Computed values

Fr3KBr4 [Cmmm], uniaxial [010] strain of -1.5% | HSE06 hybrid DFT | calculated smallest valence-to-conduction band gap at the same k-point 4.947 eV | ΔE vs. the undeformed cell 0.961 meV/atom | σ (uniaxial, tension positive) -0.407 GPa
C20H14N2S6 [P21/c], under 4.5 GPa pressure | r2SCAN+D3(BJ) | volume per atom 9.7 A^3/atom [experimental value: C20H14N2S6 (P21/c) at ambient pressure: volume 12.11 Å³/atom (271 K, diffraction)]
C4H16Cl4FeN2 [P21/c], under 1 GPa pressure | r2SCAN+D3(BJ) (remark: without LO-TO splitting) | top zone-centre optical mode 3367 cm-1
ε-Ag3Sn, under +1.5% shear between [010] and [001] | r2SCAN meta-GGA | average nearest-neighbour interatomic distance 2.942 Å | d_min(Ag–first shell) 2.934 Å | longest Ag bond length in the first coordination shell 3.064 Å
palladium(II) selenide [P63/mmc] | HSE06 hybrid DFT | density of states N(E) averaged over approximately EF ± 0.2 eV 0.391 states/eV per atom
Hf3Zr3PtSb2 [P-62m], biaxially strained by -1% in the (11-20) plane | GGA-PBEsol | calculated VBM–CBM gap 0.00 eV
CoPt2 [I4/mmm], -1% biaxial strain in the (001) plane | MACE-MPA-0 (machine-learned potential) | ΔE vs. the undeformed cell 3.200 meV/atom | mean biaxial stress (tension positive) -3.685 GPa
BaRh3Sn2 [P6/mmm], biaxially strained by -1% in the (11-20) plane | SevenNet-0 (machine-learned potential) | volume per atom 21.3 A^3/atom
baddeleyite-type TaNO, under +1.5% shear between [001] and [010] | r2SCAN0 | calculated VBM–CBM gap 4.19 eV [experimental value: unstrained TaNO (P21/c): band gap 2.25 eV (powder, optical)]
Ti8Al4CN3 [P-3m1] | r2SCAN meta-GGA | volume per atom 13.3 A^3/atom
AlGa3Te6 [R-3] | SG4 | E_form -0.16 eV/atom
barium vanadium sulfide [Pm-3m], under 6 GPa pressure | PET-OMat-S (machine-learned potential) | volume per atom 20.1 A^3/atom [experimental value: BaVS3 (P63/mmc) at ambient pressure: volume 22.06 Å³/atom (diffraction)]